Simulation summary

compound & symmetry & system & measured & functional & remark & result \\
\hline
monoclinic tristrontium tungstate (Sr3WO6) & Cc, #9 & - & - & r2SCANh & without LO-TO splitting & ω_max(Γ) 852 1/cm \\
Ni3PtZn4 & Pmmm & - & - & r2SCAN meta-GGA & - & density 10.71 g/cm³; energy relative to competing phases 17 meV atom⁻¹; DOS at EF 0.26 per eV per atom \\
monoclinic O5TaV & P21/c, #14 & - & - & r2SCAN+U & - & density 4.53 g/cm³; energy relative to competing phases -38 meV atom⁻¹ \\
rhombohedral HfO3V & R3c, #161 & temperature: 300, mass of: Hf, mass: 51.0 & - & Boltzmann equation in r2SCAN+U, with Hf's mass set to 51 & without scattering by spins & b-axis lattice thermal conductivity κl at T = 300 K from Boltzmann transport theory in r2SCAN+U, with one element assigned a different mass 20.53 W/(m K); phonon thermal conductivity in the c direction at 300 K from the BTE with r2SCAN+U force constants and an artificial mass for one element 25.18 W/(m K) \\
orthorhombic In2N4SnZn & Pmn21, #31 & - & - & HSE06 hybrid DFT & - & calculated band gap Eg 1.0 eV \\
Cs2Te & Pnma & (210) surface & - & r2SCAN+rVV10 & - & specific surface energy 0.3 J m⁻² \\
trigonal bismuth pyrotitanate (Bi2Ti2O7) & P31, #144 & - & Bi2Ti2O7 (Fd-3m): band gap 3.0 eV & r2SCANh & - & calculated band gap Eg 3.8 eV \\
rhombohedral AlAsSi2 & R3m, #160 & temperature: 300 & - & PET-OMAD, anharmonic (SCPH), on a structure that the potential relaxed and DFT didn't & - & anharmonicity measure σ^A at 300 K without zero-point motion (SCPH, machine-learned potential) 0.17 \\
trigonal BaInNaTe2 & P3m1, #156 & - & - & r2SCAN+rVV10 & - & mean atomic volume 39 Å³/atom \\
tetragonal LiSe2Zr & I41/amd, #141 & - & - & r2SCAN meta-GGA & - & difference in reflectivity between polarization directions at a wavelength of 555 nm 4 points \\
orthorhombic F12GeS2 & Pnnm, #58 & - & - & optB86b-vdW & - & net spin moment 0.0 μB per atom \\
pyrite-type platinum diantimonide & Pa-3, #205 & element: Sb & highest zone-centre phonon 202 cm⁻¹ (single crystal, 295 K, far-infrared reflectivity) & r2SCAN+rVV10, harmonic & - & softest optical mode frequency at the Γ point (r2SCAN, negative for an unstable mode) 80 1/cm; highest optical phonon frequency at the Gamma point calculated with r2SCAN without LO/TO splitting 203 1/cm; lowest r2SCAN vibrational frequency among modes that double the unit cell (negative for an imaginary mode) 56 1/cm; r²SCAN minimum phonon frequency (negative if imaginary, otherwise set to 0) 0 1/cm; highest phonon frequency calculated with r2SCAN 210 1/cm; ⟨ωph⟩ (r2SCAN) 144 1/cm \\
Mg2HgSe3 & Cc & - & - & r2SCAN+rVV10 & - & formation energy from the elements -1.0 eV per atom \\
Sn2Ge3Te3SeS & R3m & - & - & r2SCAN+rVV10 & - & formation energy from the elements -0.2 eV per atom \\
Cs2Cu5NiSe6 & P-4m2 & wavelength: 555, thickness: 200 & - & r2SCAN meta-GGA & - & smallest principal plasma frequency ħω_p 1.46 eV; Ep,mid/Ep,max of the three principal plasma energies 0.73; optical transmission window width above the lowest-energy plasmon 0.00 eV; 555 nm reflectivity 8 %; plasmonic FOM (−Re ε/Im ε) at 555 nm 0.00; L* 41 \\
CsKI2 & P4/nmm & - & - & r2SCAN+rVV10 & - & mean atomic volume 50 Å³/atom \\
orthorhombic As2Cu2Ge3Te2 & Cmc21, #36 & - & - & r2SCAN+rVV10 & - & density 5.81 g/cm³; energy relative to competing phases 25 meV atom⁻¹; cohesive energy (E_coh) 3.56 eV per atom; DOS at EF 0.02 per eV per atom \\
orthorhombic GePtS & Pca21, #29 & - & - & DD-r2SCANH with spin-orbit coupling & - & calculated band gap Eg 1.3 eV \\
orthorhombic AlIn3LiP3STe & Imm2, #44 & - & - & r2SCAN+rVV10 & - & formation energy from the elements -0.6 eV per atom \\
orthorhombic GdN3W & Pna21, #33 & - & - & r2SCAN meta-GGA & - & highest magnetic moment on any atom 6.87 Bohr magnetons; magnetization 0.00 T; magnetic energy difference ΔE = E_other − EFM (lowest-energy other order) -3 meV per magnetic atom \\
tetragonal AgAlAs4Si2 & I-4, #82 & - & - & r2SCAN meta-GGA & - & mean atomic volume 22 Å³/atom \\
hexagonal scandium monoxide (ScO) & P63/mmc, #194 & - & - & DFT (PBEsol) & - & density 4.68 g/cm³; energy relative to competing phases 8 meV atom⁻¹; DOS at EF 0.30 per eV per atom \\
(101) tetragonal CCoY surface & P42/mmc, #131 & - & - & r2SCAN meta-GGA & - & electron work function 3.0 eV \\
trigonal Bi3DyO13PbSi3 & P-3, #147 & - & - & r2SCAN meta-GGA & - & mean atomic volume 14 Å³/atom \\
orthorhombic Br4LiRb3 & Pmmn, #59 & - & - & r2SCAN+rVV10 & - & net spin moment 0.0 μB per atom \\
orthorhombic Cd3CsRbTe4 & Ima2, #46 & - & - & r2SCAN+rVV10 & - & mean atomic volume 37 Å³/atom \\
rhombohedral CF7NO & R3m, #160 & - & - & r2SCAN+rVV10 & - & net spin moment 0.0 μB per atom \\
TiRuO4 & Cmmm & - & - & SCAN & - & formation energy from the elements -2.3 eV per atom \\
monoclinic K5P3Sn & P21/c, #14 & temperature: 300 & - & Boltzmann equation in r2SCAN+rVV10 & - & average lattice thermal conductivity at 300 K from the Boltzmann transport equation with r2SCAN 0.64 W/(m K); worst-direction phonon thermal conductivity kph at 300 K (Boltzmann transport, r2SCAN) 0.54 W/(m K); ratio of κL in the most conductive direction to that in the least conductive at 300 K (Boltzmann transport, r²SCAN) 1.38; mean fractional phonon linewidth ⟨Γ/ω⟩ at T = 300 K from vdW-corrected r²SCAN 4.2 %; off-diagonal share of the phonon thermal conductivity at 300 K (r2SCAN including dispersion interactions) 40 % \\
orthorhombic Al2HgSb2Te & Imm2, #44 & - & - & HSE06 hybrid DFT & - & calculated band gap Eg 1.5 eV \\
rhombohedral Bi2Li5MgSbSr & R3m, #160 & temperature: 600, bands: hse06, carriers: holes, doping: 19 & - & strained cells' levels (r2SCAN, without spin-orbit coupling) & - & hole deformation potential Ξh 2.6 eV \\
orthorhombic AsCd2InS2 & Cmc21, #36 & - & - & HSE06 hybrid DFT & - & mean atomic volume 27 Å³/atom \\